[DFT-PBEsol] Co2Ag3Cu3 in Amm2, +3% shear strain between [010] and [001]: total magnetic moment per atom = 0.39 μB per atom
[PBEsol+SOC] cubic SnPr₃ in Pm3̄m: total magnetic moment per atom = 1.96 μB per atom
[DFT-r2SCAN] L12-ordered Pt₃Co, +1.5% [110] uniaxial strain, lateral dimensions fixed: total magnetic moment per atom = 0.85 μB per atom [observed: unstrained Co0.25Pt0.75 (Pm-3m): saturation moment per atom = 0.7 μB]
[DFT-r2SCAN] monoclinic AuCrSe₄ in P2/m, ++− spin pattern: total magnetic moment per atom = 0.17 μB per atom
[DFT (LDA)] tetragonal MnCdSi in P4/nmm, same cell size and shape as MgMnSi: total magnetic moment per atom = 0.56 μB per atom
[DFT-PBEsol] Co2AuSn in P4/mmm: total magnetic moment per atom = 0.30 μB per atom
[rev-vdW-DF2] trigonal Pt₂Hf₂VS₁₀ in P3̄m1: total magnetic moment per atom = 0.07 μB per atom
[GAM] orthorhombic NiPtCo₅Fe₅ in Imm2: total magnetic moment per atom = 2.04 μB per atom
[DFT-HSE06] orthorhombic Ni₂Sr₃O₅ in Immm: total magnetic moment per atom = 0.00 μB per atom
[DFT-HSE06] tetragonal Ni₄Co₄N in I4/mmm, +1.2% uniaxial deformation along [001]: total magnetic moment per atom = 1.20 μB per atom
[DFT-PBEsol] Y2Mn3NiSi4 in P-4m2: total magnetic moment per atom = 0.33 μB per atom
[DFT-HSE06] rhombohedral bismuth ferrite (BiFeO₃) in R3c (remark: not the ground state): total magnetic moment per atom = 1.00 μB per atom [observed: BiFeO3 (perovskite): saturation moment per atom = 0.01 μB (in a saturating field, 5 K, weak ferromagnetism of canted antiferromagnet, epitaxial film, SQUID magnetometry)]
[DFT-r2SCAN] trigonal GaCoRbF₆ in P3̄1c: total magnetic moment per atom = 0.33 μB per atom
[PBEsol+SOC] tetragonal Cu₃AgCo₂ in P4/mmm: total magnetic moment per atom = 0.56 μB per atom
[DFT-PBEsol] CaGd2NiO5 in Immm: total magnetic moment per atom = 1.68 μB per atom
[DFT-PBEsol] Fe7Co2Al3 in Immm, Immm order with 67% unlike pairs: total magnetic moment per atom = 1.37 μB per atom
[optB86b-vdW] cubic SnRh₂Cr in Fm3̄m: total magnetic moment per atom = 0.96 μB per atom
[r²SCAN+rVV10] tetragonal MnCaBaO₄ in I4mm, +1% uniaxial deformation along [001]: total magnetic moment per atom = 0.00 μB per atom
[PBEsol+SOC] WCr2PtC in P4/mmm, +1% biaxial strain in the (001) plane, other dimensions held: total magnetic moment per atom = 0.00 μB per atom
[DFT-PBEsol] monoclinic Cr₂CaS₄ in P2/m, all spins aligned parallel: total magnetic moment per atom = 0.86 μB per atom
[DFT-PBEsol] orthorhombic Ni₆PdPt₂Co₃ in Pmm2: total magnetic moment per atom = 0.86 μB per atom
[HLE17] tetragonal Pt₆CrAs in P4/mmm: total magnetic moment per atom = 0.56 μB per atom
[TM] tetragonal GaZnCo₂Pt₂Hf₂ in P4̄m2, +2.25% [110] uniaxial strain, lateral dimensions fixed: total magnetic moment per atom = 0.37 μB per atom
[r²SCAN+rVV10] NbMoCo6 in P4/mmm: total magnetic moment per atom = 0.66 μB per atom